Calculations on TiCo2Be [Fm-3m, #225] with r²SCAN (remark: doubtful) yield a DOS near EF (about ±0.2 eV) of 0.110 states/eV per atom. Calculations on cobaltous oxide [P4_2/mmc, #131] with GGA-PBE yield a DOS near EF (about ±0.2 eV) of 1.186 states/eV per atom, an avg. Fermi velocity vF of 1.510 10⁵ m/s, a spin polarisation near the Fermi level of -64.75 % and a maximum local spin moment of 0.362 Bohr magnetons. In the lab, CoO (rock salt, Fm-3m) shows an ordered moment of 3.8 μB (for Co). Calculations on MgZr2TiBi2 [Immm, #71] with r²SCAN yield a DOS near EF (about ±0.2 eV) of 0.546 states/eV per atom. With LAK, we obtain for L10 NiPt [P4/mmm, #123] a DOS near EF (about ±0.2 eV) of 0.824 states/eV per atom, an avg. Fermi velocity vF of 4.593 10⁵ m/s, a spin polarisation near the Fermi level of -61.78 % and a maximum local spin moment of 1.067 Bohr magnetons. In the lab, Ni0.5Pt0.5 (alloy, Fm-3m) shows an ordered moment of 0.28 μB (for Ni, magnetic diffuse neutron scattering). Calculations on Al2Ni [P-3m1, #164] with revPBE yield a DOS near EF (about ±0.2 eV) of 0.431 states/eV per atom. With GGA-PBE, we obtain for Fe2NiNO [I4mm, #107] (biaxial ε∥ = -1.6%, (100) plane) a DOS near EF (about ±0.2 eV) of 0.860 states/eV per atom, a spin polarisation near the Fermi level of -54.52 %, a maximum local spin moment of 3.429 Bohr magnetons, a strain energy of 5.189 meV/atom and an average in-plane stress (tensile positive) of -4.825 GPa. Calculations on T′-Pr2CuO4 [I4/mmm] (+0.8% biaxial strain in the (001) plane) with r²SCAN yield a DOS near EF (about ±0.2 eV) of 0.453 states/eV per atom, a spin polarisation near the Fermi level of 80.96 % and a maximum local spin moment of 1.712 Bohr magnetons. In experiments on unstrained Pr2CuO4 (I4/mmm), the ordered moment is 0.45 μB (single crystal, for Cu, 20 K, single-crystal neutron diffraction). With r²SCAN+D3(BJ), we obtain for ZrPtSe4 [P2/m, #10] (external pressure of 8 GPa) (remark: doubtful) a DOS near EF (about ±0.2 eV) of 0.074 states/eV per atom. With WC, we obtain for SnSi2 [P-3m1, #164] a DOS near EF (about ±0.2 eV) of 0.262 states/eV per atom. Calculations on AgCd [Pm-3m, #221] with GGA-PBE yield a DOS near EF (about ±0.2 eV) of 0.265 states/eV per atom, an avg. Fermi velocity vF of 14.89 10⁵ m/s, an isotropic shear modulus μ (Hill approximation) of 16.96 GPa, a VRH-averaged elastic modulus E of 47.34 GPa, an elastic constant C11 of 78.89 GPa and an elastic constant C12 of 74.13 GPa. Calculations on CuIn2Te4 [I-4, #82] (biaxial ε∥ = +1%, (100) plane) with SCAN yield a DOS near EF (about ±0.2 eV) of 0.506 states/eV per atom. Calculations on alpha-elemental tin with GGA-PBE yield a DOS near EF (about ±0.2 eV) of 0.058 states/eV per atom. With LDA, we obtain for titanium monoarsenide [Fm-3m, #225] (biaxial ε∥ = -1.5%, (001) plane) a DOS near EF (about ±0.2 eV) of 0.773 states/eV per atom and an avg. Fermi velocity vF of 4.350 10⁵ m/s. Calculations on MnAl3 [Pm-3m, #221] with GGA-PBEsol yield a DOS near EF (about ±0.2 eV) of 0.520 states/eV per atom, an avg. Fermi velocity vF of 4.282 10⁵ m/s, a spin polarisation near the Fermi level of -35.47 %, an isotropic shear modulus μ (Hill approximation) of 72.69 GPa, a VRH-averaged elastic modulus E of 181.2 GPa and an elastic constant C11 of 196.3 GPa. With optB86b-vdW, we obtain for Ge2SiC [P-4m2] (+2% biaxial strain in the (100) plane) a DOS near EF (about ±0.2 eV) of 0.087 states/eV per atom, a strain energy of 9.155 meV/atom and an average in-plane stress (tensile positive) of 4.341 GPa. With GGA-PBE, we obtain for FeB-type MnB [Pnma] (no spin) a DOS near EF (about ±0.2 eV) of 1.194 states/eV per atom.